First-principles data

r2SCAN gives CrNbSi (space group No. 189) a magnetic moment per atom of 0.73 Bohr magnetons per atom.

r2SCAN predicts that Bi₂OsZr₆ (space group No. 189) has a volume of 22.7 Å³/atom.

r²SCAN+rVV10 gives H₂ILi₃O₂ (space group No. 59) a formation energy from the elements of -1.59 eV/atom.

In experiments on TiO2 (rutile, P42/mnm), the static permittivity is 100 (298 K). r2SCAN predicts that ramsdellite TiO2 (space group Pnma) has a static dielectric constant of 53.9.

r²SCAN+rVV10 predicts that C₂HfN₄ (space group No. 15) has a calculated density of 4.02 g/cm^3, an energy relative to the most stable decomposition products of 64 meV atom⁻¹ and a cohesive energy of the solid of 6.52 eV/atom.

r²SCAN, for the best-conducting or the mean polarisation predicts that Li2AgSn2 (space group I41/amd) has a lowest plasmon resonance energy (max-conductivity or avg. polarization) of 12.10 eV.

r2SCAN predicts that Ni₃Sb₄Zr₃ (space group No. 220) has a calculated density of 8.28 g/cm^3, an energy relative to the most stable decomposition products of 16 meV atom⁻¹ and a cohesive energy of the solid of 4.84 eV/atom.

Experiment gives NiP2 (C2/c) a volume of 14.50 Å³/atom (diffraction). r²SCAN, at 300 K with vibrations gives cubic NiP₂ (space group No. 205) a vibrationally corrected r²SCAN volume at 300 K of 13.55 Å³/atom.